Calculated properties

Formula	Symmetry	System	Theory	Remark	Result	expt.
cubic AgY2Mg	Fm-3m, #225	-	OFR2	-	formation energy -0.2 eV/atom	-
orthorhombic IrGe	Pnma, #62	-	BLYP	doubtful: it includes the strain energy of another functional's geometry	formation energy -0.1 eV/atom	formation enthalpy -66.21 kJ/mol (direct synthesis calorimetry)
AuHg2AlS4	I-42m	-	PET-OMat-S (machine-learned potential)	-	formation energy -0.4 eV/atom	-
ScTiZr6	P-6m2	-	PBEsol	-	density of states within about 0.2 eV of the Fermi level 0.811 states/eV per atom	-
orthorhombic LiHTe	Pmc21, #26	biaxial ε_∥ = +1.5%, (100) plane	rev-vdW-DF2	-	mean electron effective mass 0.44 m_e	-
Zr5Mn4Ru	P4/mmm	on the lattice of Nb5Mn4Ru	PBEsol	-	largest spin moment on one atom 0.589 μB	-
orthorhombic Ru2La2MgLiSi4	C222, #21	biaxial ε_∥ = +3%, (001) plane	LDA	-	calculated band gap 0.0 eV	-
tetragonal Mn4V2GeSi	P4/mmm, #123	-	HSE06	-	lowest optical phonon at the zone centre (negative if imaginary) 187.0 cm⁻¹	-
tetragonal PdMn2Ta3	P4/mmm, #123	-	LDA	-	density of states within about 0.2 eV of the Fermi level 0.492 states/eV per atom	-
V7Pd9	I4/mmm	-	MACE-MPA-0 (machine-learned potential)	-	lowest optical phonon at the zone centre (negative if imaginary) 70.47 cm⁻¹	-
cubic VCoSr2O6	Fm-3m, #225	-	vdW-DF3-opt2	-	lowest optical phonon at the zone centre (negative if imaginary) 78.87 cm⁻¹	-
rhombohedral SnSe2	R3m, #160	P = 0.5 GPa	TM	-	calculated band gap 0.0 eV	SnSe2 (CdI2 type (C6), P-3m1) at ambient pressure: band gap 1.0 eV (indirect)
cubic Zn7Pt	Fm-3m, #225	biaxial ε_∥ = +0.5%, (110) plane	PBEsol	doubtful: the k-mesh, or the interpolation on it, may be too coarse	volume 14 Å³/atom	-
monoclinic Te2SeSO8	Cm, #8	under uniaxial strain of +0.5% in the [010] direction	PET-OMat-S (machine-learned potential)	-	energy relative to the unstrained cell 0.237 meV/atom; uniaxial stress, positive in tension 0.956 GPa	-
trigonal Sn2PbSr3O9	P-3m1, #164	P = 16 GPa	PBEsol	-	volume 13 Å³/atom	-
Mg4Hg3S6Se	R3m	-	HSE06	-	calculated band gap 1.6 eV	-